Calculated properties

We ran r²SCAN on OScTi (No. 129) and found that its V/N is 13.3 A^3/atom.

We ran rVV10 on Sn2Se2S (Pm) and found that its V/N is 26.1 A^3/atom.

We ran r²SCAN on CTiV (No. 122) and found that its V/N is 12.0 A^3/atom.

When AgB (No. 139) is calculated with BLYP, the V/N is 15.5 A^3/atom.

We ran DFT-LDA on rock-salt OZn (No. 225) (-0.75% [001] uniaxial strain) and found that its V/N is 9.3 A^3/atom. In experiments on unstrained OZn (P63mc), the volume is 11.90 Å³/atom (293 K, diffraction).

We ran r²SCAN+rVV10 on Au3VSe4 (P-43m) and found that its V/N is 26.4 A^3/atom.

When B2 IrSc is calculated with PET-OMAD-S (machine-learned potential), the V/N is 16.2 A^3/atom. In experiments on IrSc (Pm-3m), the volume is 16.48 Å³/atom (diffraction).

We ran BEEF-vdW on HfTiCu (P4/mmm) and found that its V/N is 17.3 A^3/atom.

When A15 IrMo₃ (+1% [111] uniaxial strain) is calculated with HSE, the V/N is 15.1 A^3/atom.

We ran r²SCAN on CuAu-type IrNb (biaxial ε∥ = +0.8%, (110) plane) and found that its V/N is 15.9 A^3/atom. When unstrained IrNb (P4/mmm) is measured, the volume is 15.65 Å³/atom (diffraction).

We ran SevenNet-l3i5 (machine-learned potential) on Al₃InSb₄ (No. 25) and found that its V/N is 31.7 A^3/atom.

When BiLiSr (No. 109) is calculated with HSE, the V/N is 30.4 A^3/atom.

When HgNSY (No. 166) is calculated with PET-OMat-S+D3(BJ) (machine-learned potential), the V/N is 19.3 A^3/atom.

When Li₂O₄Pd₃ (No. 71) is calculated with MS1, the V/N is 11.2 A^3/atom.

When Al₄LuNb (No. 216) is calculated with MACE-MPA-0 (machine-learned potential), the V/N is 17.5 A^3/atom.

We ran LAK on BrRbS₃ (No. 160) and found that its V/N is 33.7 A^3/atom.

When Mg3ZnO4 (Cmmm) (at 6 GPa) is calculated with AM05, the V/N is 9.3 A^3/atom.

When Cu₂MnOSe₃Sn (No. 8) is calculated with HSE, the V/N is 20.8 A^3/atom.

We ran PET-OMAD-S (machine-learned potential) on Hf₂N₂Ti (No. 166) and found that its V/N is 12.7 A^3/atom.

When B2 AlRu (No. 221) (-4.5% [111] uniaxial strain) is calculated with r²SCAN+rVV10, the V/N is 12.9 A^3/atom. When unstrained AlRu (Pm-3m) is measured, the volume is 13.39 Å³/atom (diffraction).

When Al₃MnRh₂ (No. 123) (biaxial ε∥ = +0.75%, (001) plane) is calculated with r²SCAN, the V/N is 13.4 A^3/atom.

We ran rSCAN on tetragonal YC2 (I4/mmm) (+2% biaxial strain in the (001) plane) and found that its V/N is 14.4 A^3/atom. In experiments on unstrained YC2 (I4/mmm), the volume is 13.95 Å³/atom (diffraction).

When Al₃As₂Sb (No. 186) is calculated with GGA-PBEsol, the V/N is 24.8 A^3/atom.

We ran GGA-PBEsol on BaCaCuLa₂ (No. 123) and found that its V/N is 37.2 A^3/atom.

We ran GGA-PBEsol on AgCl₂Na (No. 115) and found that its V/N is 27.1 A^3/atom.

When AlCoTi (No. 107) (-1% [001] uniaxial strain) is calculated with GGA-PBEsol, the V/N is 13.2 A^3/atom.

When InAl5P4As2 (P3m1) is calculated with GGA-PBEsol, the V/N is 22.0 A^3/atom.

When GeTi₅ (No. 65) is calculated with GGA-PBEsol, the V/N is 15.9 A^3/atom.

We ran WC on AlBeGaSe₄ (No. 82) and found that its V/N is 22.1 A^3/atom.

We ran GGA-PBEsol on BeCaHSb (No. 156) and found that its V/N is 16.7 A^3/atom.

We ran GGA-PBEsol on As₄Ge₂MgZn (No. 7) and found that its V/N is 23.5 A^3/atom.

We ran GGA-PBEsol on Ni₂TeY₂ (No. 187) and found that its V/N is 21.5 A^3/atom.